Computed values

2H-tungsten ditelluride in P63/mmc, +1.5% uniaxial strain along [1-100] / HSE06@PBE / calculated band gap 1.14 eV; vs experiment: WTe2 (Pmn21): band gap = 0.07 eV (nanostructure, 1 layer, micro-focus laser ARPES at 30-40 K)
zinc-blende ZnS, +1.2% biaxial strain in the (001) plane / revPBE / calculated band gap 2.04 eV; vs experiment: unstrained ZnS (sphalerite, F-43m): band gap = 3.6 eV (at Γ)
hexagonal boron nitride, at 6 GPa / rev-vdW-DF2 / calculated band gap 2.91 eV; vs experiment: BN (hexagonal, P63/mmc) at ambient pressure: band gap = 6.0 eV (direct)
Ca2F3Cl in R3m, at 4 GPa / PBEsol / calculated band gap 6.08 eV
ordered Ge0.25Si0.75 in P2/m, +0.5% uniaxial strain along [100] / LDA / calculated band gap 0.17 eV
In3GaAsP3 in Pmm2 / PBEsol / calculated band gap 0.38 eV
La2ScTaO7 in Cmmm / PBEsol / calculated band gap 2.69 eV
PbSiC2 in P3m1 / HSE06@PBE / calculated band gap 1.37 eV